DFT results

CoNiGeSi [No. 4] by DFT (LDA) => volume per atom 11 Å³/atom
hexagonal yttrium orthoaluminate [No. 194] by HSE06@PBE => calculated smallest valence-to-conduction band gap at the same k-point 5.749 eV
CoCuSbP [No. 156], +2% (11-20) biaxial strain by RPBE => density of states within about 0.2 eV of the Fermi energy 0.560 states/eV per atom, average vF 4.766 10⁵ m/s, strain energy per atom 4.862 meV atom⁻¹, mean in-plane normal stress in the tension-positive convention 2.316 GPa
NaMgAs [No. 129] by PET-OMAD-S (machine-learned potential) => volume per atom 23 Å³/atom; vs measured: volume 23.26 Å³/atom (diffraction)
Pb2HfRuO6 [No. 87] by DFT (PBEsol) => magnetic moment per atom 0.2 μB per atom
ScHF2 [No. 123] by DFT (PBE) => directionally averaged hole effective mass (harmonic mean) 0.674 m0
BaGaGeH [No. 156] by DFT (PBE) => volume per atom 22 Å³/atom
3C-silicon carbide, +1% (001) biaxial strain by DFT (PBEsol) => calculated Eg 1.1 eV; vs measured: unstrained SiC (3C, F-43m): band gap 2.3 eV (indirect)
SnCd2Se3 [No. 139], under biaxial strain of +2.4% in the (100) plane, other dimensions fixed by PW91 => density of states within about 0.2 eV of the Fermi energy 0.167 states/eV per atom
LaBiFe2O6 [No. 155], -2.4% (0001) biaxial strain by DFT (PBE) => magnetic moment per atom 0.6 μB per atom
SnSi4C5 [P3m1], +3% uniaxial strain along [1-100] by TPSS => electron effective mass m* 0.41 m0
SiGe [No. 187], under biaxial strain of +2.4% in the (10-10) plane, other dimensions fixed by r²SCAN+rVV10 (remark: doubtful: the gap is so narrow that the bands may be crossed or inverted) => calculated smallest valence-to-conduction band gap at the same k-point 0.305 eV
In3AlO6 [No. 146], -1.2% (10-10) biaxial strain by DFT (PBE) => electron effective mass m* 0.20 m0
ω-niobium [No. 191] by DFT (PBEsol) => average vF 4.653 10⁵ m/s
Ag4VAl3O8 [No. 166] by PBE+U => volume per atom 11 Å³/atom
W2SeTe3 [P-6m2], P3m1 order with 15% unlike pairs by r²SCAN+rVV10 => electron effective mass m* 0.43 m0
Ruddlesden-Popper barium orthoplumbate [No. 139], at a pressure of 20 GPa by DFT (PBE) (remark: without LO-TO splitting) => maximum zone-center phonon frequency (no LO-TO splitting) 733 cm⁻¹
bcc hafnium by optB88-vdW (remark: doubtful: the cell is unstable against strain in DFT) => single-crystal elastic constant C11 75.00 GPa, single-crystal elastic constant C12 116.5 GPa, single-crystal elastic constant C44 53.23 GPa
Y2In3N5 [No. 166] by AM05 => calculated Eg 1.2 eV
HgLaTe2 [No. 166] by SevenNet-0 (machine-learned potential) (remark: without LO-TO splitting) => maximum zone-center phonon frequency (no LO-TO splitting) 113 cm⁻¹
Ca2ScVO6 [No. 87] by r²SCAN+rVV10 (remark: doubtful) => directionally averaged hole effective mass (harmonic mean) 2.192 m0
HgSiNAs [No. 156] by MACE-MPA-0 (machine-learned potential) => lowest q = 0 optical phonon frequency ν_opt (minus sign if imaginary) 41.64 cm⁻¹
tetragonal lanthanum oxychloride [No. 129] by PBE+D3(BJ) (remark: doubtful) => directionally averaged hole effective mass (harmonic mean) 1.079 m0
GeSi2O6 [No. 5], under biaxial strain of -4.5% in the (001) plane, other dimensions fixed by vdW-DF2 (remark: doubtful) => directionally averaged hole effective mass (harmonic mean) 2.551 m0